BeAg2SnS4 (No. 82) was studied in PBEsol, where its atomic volume equals 21 A^3/atom. Al2GeSe (No. 122) was studied in PBEsol, where its atomic volume equals 24 A^3/atom. TiW3O8 (No. 3) was studied in r²SCAN, where its atomic volume equals 11 A^3/atom. Within r²SCAN, Zr3TiNi8 (No. 71) is found to have an atomic volume of 14 A^3/atom. Ta4TiRu7 (No. 156) was studied in PET-OMat-S (machine-learned potential), where its atomic volume equals 16 A^3/atom. FeCoNi3Pt3 (No. 12) was studied in HSE06, where its atomic volume equals 13 A^3/atom. Mo2Re2S5TeSe2 (No. 6) was studied in rVV10, where its atomic volume equals 20 A^3/atom. Within r2SCAN+D3(BJ), Sb4AsPTeS3 (Cm) is found to have an atomic volume of 26 A^3/atom. CuIrIn4 (No. 123) was studied in MS-PBEl, where its atomic volume equals 21 A^3/atom. Ca6CuPtAu (No. 149) was studied in PET-MAD-S 1.6 (machine-learned potential), where its atomic volume equals 33 A^3/atom. Within r²SCAN, RuCo2Cu4Au2 (No. 71) is found to have an atomic volume of 13 A^3/atom. CuInTeS (No. 9) was studied in HSE06, where its atomic volume equals 26 A^3/atom. MgCdSTe (P4/mmm) was studied in PBEsol, where its atomic volume equals 23 A^3/atom. Experimentally, MnSe2O5 (Pbcn) has a volume of 14.21 Å³/atom (diffraction). MnSe2O5 (No. 15) was studied in MACE-MPA-0 (machine-learned potential), where its atomic volume equals 15 A^3/atom. Co2Ni2Cu (No. 164) was studied in HSE06 (remark: doubtful), where its atomic volume equals 12 A^3/atom. Within PET-OMAD-S (machine-learned potential), CaAg2GeS4 (No. 23) is found to have an atomic volume of 21 A^3/atom. Sr4SeTe3 (No. 65) was studied in HSE06, where its atomic volume equals 36 A^3/atom. Measurements on NaCNS (Pnma) find a volume of 19.36 Å³/atom (diffraction). Within r²SCAN, NaCNS (No. 62) is found to have an atomic volume of 19 A^3/atom. SrLaIr2Ge4 (Amm2) was studied in r²SCAN, where its atomic volume equals 21 A^3/atom. Within PBEsol, pseudobrookite-type Sc2TiO5 is found to have an atomic volume of 12 A^3/atom. Ti3Pt3Ge2Si (No. 189) was studied in r²SCAN, where its atomic volume equals 15 A^3/atom. Ba2AgCu (R3m) was studied in PET-OMat-S (machine-learned potential), where its atomic volume equals 41 A^3/atom. Within HSE06, cesium dibromoiodide (No. 166) is found to have an atomic volume of 43 A^3/atom. Measurements on MgCu2SiS4 (Pmn21) find a volume of 18.83 Å³/atom (293 K, diffraction). Within PET-OMAD-S (machine-learned potential), MgCu2SiS4 (No. 121) is found to have an atomic volume of 18 A^3/atom.